Task: estimate the MACE-MPA-0 (machine-learned potential) result for Al3In3N4P2 (P3m1).
Answer: formation energy from the elements -0.4 eV/atom

Task: estimate the rev-vdW-DF2 result for ordered Hf0.5Ti0.5C (P4/mmm).
Answer: near-Fermi-level density of states (DOS, window half-width ≈ 0.2 eV) 0.149 states/eV per atom

Q: What does rev-vdW-DF2 give for a sheet of TiCrTe4 (C2/m) (1 layer) (remark: doubtful)?
A: The spin polarisation near the Fermi level is 29.75 %.

Q: What does PET-OMAD-S (machine-learned potential) give for a neutral N interstitial in tetragonal WSi2 (I4/mmm) (27-atom cell, Si-rich)?
A: The energy of formation is 2.6 eV.

Task: estimate the rev-vdW-DF2 result for a sheet of α-mercurous molybdate (C2/c) (2-layer-thick film).
Answer: avg. NN distance rNN 1.917 Å, out-of-plane distance between the outermost atoms 10.47 Å and average spacing between neighboring layers 5.933 Å

Q: What does LDA give for a sheet of Ga2SeS (R3m) (2 layers)?
A: The calculated lowest direct band-gap energy E_dir is 1.549 eV.

Task: estimate the r²SCAN result for the (100) surface of SrCaGe (Pnma) (8.2 Å film).
Answer: electron affinity 2.0 eV

Task: estimate the GGA-PBEsol result for the (11-20) surface of AgAlAu (R3m) (t_film = 7.4 Å).
Answer: surface formation energy 1.1 J/m^2

Q: What does MACE-MPA-0+D3(BJ) (machine-learned potential) give for ilmenite-type LiNbO3 (R-3)?
A: The mean atomic volume is 11 Å^3/atom.
Measurements on it find a volume of 11.26 Å³/atom (diffraction).

Task: estimate the LDA+U result for the (11-20) surface of delafossite CoO2Pt (t_film = 8.4 Å).
Answer: WF 5.1 eV

Task: estimate the r²SCAN result for Ga substituting for Si (site 2 of 4) in SnSi4C5 (R3m) (1 in 12) (remark: doubtful).
Answer: M_tot per cell 0.264 Bohr magnetons and highest spin magnetic moment among all atomic sites 0.043 Bohr magnetons

Q: What does LDA give for a neutral Sb-on-Ga antisite (Sb_Ga) (site 1 of 2) in Al2Ga2InSb5 (Cm) (30-atom host supercell, chemical potentials taken from the elemental phases) (remark: doubtful: it includes the strain energy of another functional's geometry)?
A: The energy of formation is 1.6 eV.

Task: estimate the LAK result for ZnAg11Sb4 (Fmm2).
Answer: near-Fermi-level density of states (DOS, window half-width ≈ 0.4 eV) 0.271 states/eV per atom

Task: estimate the GGA-PBE result for the (010) surface of TiVSi2 (Cmmm) (8.4 Å film) (remark: doubtful: it includes the strain energy of another functional's geometry).
Answer: surface formation energy 1.3 J/m^2

Q: What does r²SCAN+rVV10 give for Ta substituting for Hf in WHfSTe3 (P3m1) (1 in 4) (remark: doubtful: it includes the strain energy of another functional's geometry)?
A: The energy of substitution is 1.4 eV.

Q: What does GGA-PBEsol give for CHfN2Nb2 (P-3m1)?
A: The formation energy from the elements is -1.3 eV/atom.

Task: estimate the LDA result for Al4AsN3 (Pm-3m).
Answer: mean atomic volume 11 Å^3/atom

Task: estimate the GGA-PBEsol result for the (010) surface of CdBiO2Br (P21/m) (8.4 Å film).
Answer: electron affinity 3.5 eV

Task: estimate the GGA-PBEsol result for the neutral Mg vacancy (V_Mg) (site 2 of 2) in ordered Mg0.25Zn0.75O (P3m1) (supercell of 48 atoms).
Answer: mean radial displacement of the defect's first coordination shell (positive outward) 0.287 Å and maximum displacement of a host atom from its unrelaxed position 0.577 Å

Q: What does LDA give for B substituting for C (site 1 of 3) in monoclinic Nb6C5 (C2/m) (20% B)?
A: The near-Fermi-level density of states (DOS, window half-width ≈ 0.4 eV) is 0.265 states/eV per atom.

Task: estimate the PW91 result for GaAlP2 (R3m) (remark: doubtful: it includes the strain energy of another functional's geometry).
Answer: formation energy from the elements -0.5 eV/atom

Task: estimate the GGA-PBE result for the (010) surface of TaNbO5 (P21/m) (5.8 Å film).
Answer: surface formation energy 0.6 J/m^2

Q: What does GGA-PBE give for a neutral N vacancy (next to 4 In and 2 Sc) in ScInN2 (Pmmn) (32-atom cell) (remark: doubtful)?
A: The M_tot per cell is 0.119 Bohr magnetons and the highest spin magnetic moment among all atomic sites is 0.009 Bohr magnetons.

Q: What does GLLB-SC give for the (110) surface of 3C-silicon carbide (6.2 Å layer with hydrogen surface passivation)?
A: The calculated bandgap energy is 4.1 eV.
Experimentally, bulk SiC (β, sphalerite, F-43m) has a band gap of 2.3 eV (298 K).